[LDA] WHfMoReSe8 (No. 25): magnetic moment = 0.00 μB per atom
[r2SCAN+rVV10] K2NiF4-type Sr2VO4 (001), 12.6 Å slab: magnetic moment = 0.14 μB per atom
[PBE] dhcp cobalt metal (0001), 6.0 Å slab: magnetic moment = 1.63 μB per atom
[r2SCAN] PdNi, (110)-oriented slab, ~9 Å slab cut parallel to {100} of the cubic parent structure, with Pt occupying the outermost Pd sites: magnetic moment = 0.67 μB per atom
[PBE] Fe2P (P-62m): magnetic moment = 0.99 μB per atom; vs experimental value: saturation moment per atom = 0.98 μB (single crystal, 4.2 K, magnetization along the principal axes)
[PBE] Fe2CoNi (001) (No. 63), 4.1 Å slab: magnetic moment = 2.06 μB per atom
[PBEsol] TiV2MoO8 (P-1): magnetic moment = 0.28 μB per atom
[PBE] PdFe (R-3m): magnetic moment = 1.62 μB per atom; vs experimental value: PdFe (alloy, Fm-3m): saturation moment per atom = 1.685 μB (magnetic induction)